Computed values

Mg2CdZnO4 (Cm), neutral magnesium vacancy (site 2 of 2), 32-atom cell, μi = μi(pure element) by PET-OMat-S+D3(BJ) (machine-learned potential) => formation energy E_f 8.1 eV
Co2HfSi2(100) surface (I4/mmm), t_film = 9.3 Å by DFT (PBE) => vacuum work function 4.6 eV
bcc Au(111) surface, t_film = 7.5 Å by DFT (PBEsol) => vacuum work function 5.1 eV; vs experiment: Au (fcc, Fm-3m): work function 5.26 eV (single crystal, (111) face)
TiMoS3Se (P3m1), neutral antisite selenium on the sulfur sublattice (site 2 of 3), 24-atom host supercell by DFT (LDA) (remark: doubtful) => N(E) within ~0.4 eV of EF 0.306 states/eV per atom
Lu2GeSiO7 (Cm) by DFT (r2SCAN) (remark: doubtful) => reciprocal of the direction-averaged inverse hole effective mass 2.962 mₑ
CdHgSe2 (Pmn21), Bi substituting for Se (next to 1 Cd and 3 Hg), 12.5% Bi by DFT (PBEsol) => calculated energy gap between occupied and unoccupied states 0.000 eV
Hf2Ga (I4/mcm) by DFT (PBE) => cell parameter a 6.718 Å, unit-cell parameter c 5.289 Å, density 11.87 g/cc, average nearest-neighbour interatomic distance 2.793 Å, shortest interatomic distance d_min 2.644 Å; vs experiment: a = 6.686, c = 5.295 Å (Al2Cu type)
stishovite (SiO2) (P42/mnm), (110) surface, 8.9 Å film by DFT (PBEsol) => calculated lowest direct band-gap energy E_dir 3.573 eV; vs experiment: bulk SiO2 (P42/mnm): optical gap 8.75 eV (single crystal, 290 K, optical absorption threshold)
Th3Sc (Pm-3m) by DFT (LDA) => max. Γ phonon freq. (computed cell) 154.4 cm-1
NiFe, (110) film, about 10 Å thick, with Ru for the outermost Fe by DFT (PBE) => vacuum work function 4.8 eV
theta-Al2O3 by PBE+rVV10L (remark: doubtful: it includes the strain energy of another functional's geometry) => ΔEf -3.1 eV per atom; vs experiment: Al2O3 (R-3c): formation enthalpy -1675 kJ/mol (298.15 K)
Ge5STe4(010) surface (Cm), t_film = 6.2 Å by DFT (PBE) => VBM depth below vacuum 5.0 eV
WRuO4 (P-421m) by PET-OMat-S (machine-learned potential) => V/N 11 Å3/atom
MgCd3SSe3 (R3m), (11-20) surface, 8.5 Å film by RPBE => CBM depth below vacuum 3.8 eV
SrAg4AsSb (R3m), neutral arsenic vacancy, 28-atom cell, μi = μi(pure element) by MACE-MPA-0 (machine-learned potential) => formation energy E_f 1.2 eV
MgZn2Te3 (Imm2), (100) surface, 4.4 Å film by DFT (PBEsol) => surface energy γ 0.3 J/m^2
PbSnNF (Pmm2), sheet, 3 layers by DFT (LDA) (remark: doubtful) => vacuum work function 5.2 eV
W2Mo (P-3m1) by DFT (r2SCAN) => N(E) within ~0.4 eV of EF 0.478 states/eV per atom
LaCuOSe(100) surface (P4/nmm), t_film = 4.0 Å by DFT (PBEsol) => calculated band gap Eg 1.1 eV; vs experiment: bulk LaCuOSe (ZrCuSiAs type, P4/nmm): band gap 2.8 eV
Li2SbNbO6 (R-3) by hybrid DFT (HSE06) => calculated width of the largest electronic gap close to EF 4.246 eV, calculated energy gap between occupied and unoccupied states 4.246 eV
Sc2AlN3 (Immm), neutral scandium vacancy, 30-atom cell, μi = μi(pure element) by DFT (LDA) (remark: doubtful: it includes the strain energy of another functional's geometry) => formation energy E_f 9.7 eV
Na2LiGa3S3Se3 (P31m), (10-10) surface, 11.1 Å film by PBE+D3(BJ) (remark: doubtful: the cells may differ in a second way, such as a distortion that only some of them made, so their differences needn't come from the stated change) => CBM depth below vacuum 4.0 eV
ScMnAu4(010) surface (C2/m), t_film = 7.2 Å by DFT (PBE) => average nearest-neighbour interatomic distance 2.737 Å, geometric slab thickness excluding atomic radii 5.366 Å, shortest interatomic distance d_min 2.677 Å
WMo2S6 (Cm) by PBE+D3(BJ) => cell parameter a 12.14 Å, length of lattice vector b 3.154 Å, unit-cell parameter c 9.437 Å, density 6.083 g/cc, average nearest-neighbour interatomic distance 2.400 Å, conventional unit cell angle β 120.8 deg